{"formula": "Si2CN4", "sg": "#41", "case": "+2% isotropic strain within the (001) plane", "xc": "GFN1-xTB (tight binding)", "V/N [Å3/atom]": 15}
{"formula": "β′-AgZn", "sg": "#221", "case": "-1% isotropic strain within the (001) plane", "xc": "r2SCAN", "V/N [Å3/atom]": 15, "experiment": "unstrained AgZn (Pm-3m): volume 15.72 Å³/atom (diffraction)"}
{"formula": "BaCu3Ga4", "sg": "#123", "case": "+1% isotropic strain within the (001) plane", "xc": "PBE", "V/N [Å3/atom]": 20}
{"formula": "CoCu", "sg": "R-3m", "xc": "MEAM (force field)", "V/N [Å3/atom]": 12}